DFT results

NiPtSe2 [No. 58]; MS-B86bl; V/N: 17.0 Å³/atom
CuMoFe2Pt4 [No. 123]; EAM (force field); V/N: 13.6 Å³/atom
AgSbO [No. 62]; DFT-r2SCAN; V/N: 21.2 Å³/atom
Zr2Cu3AgSn4 [No. 21]; DFT-PBEsol; V/N: 19.2 Å³/atom
HfTiGe2O8 [I-4], -0.8% biaxial strain in the (001) plane; rSCAN; V/N: 9.8 Å³/atom
La2Cu3ZnSn4 [No. 115]; DFT-PBEsol; V/N: 21.2 Å³/atom
La4Ti3O12 [No. 148], at 3 GPa; DFT-PBEsol; V/N: 11.9 Å³/atom; vs experimental value: La4Ti3O12 (R-3) at ambient pressure: volume 12.33 Å³/atom (diffraction)
NaTbTe2 [No. 166]; PBE0-1/3; V/N: 31.9 Å³/atom
Ir3Pd2Cu [P-3m1], at 3 GPa; DFT-r2SCAN; V/N: 13.9 Å³/atom
YSc4N5 [No. 166], -2% uniaxial strain along [1-100]; DFT-PBEsol; V/N: 11.7 Å³/atom
W4Se5S3 [No. 8]; r2SCAN+D3(BJ); V/N: 19.6 Å³/atom
Ba4NiTaO8 [No. 65]; DFT-r2SCAN; V/N: 15.5 Å³/atom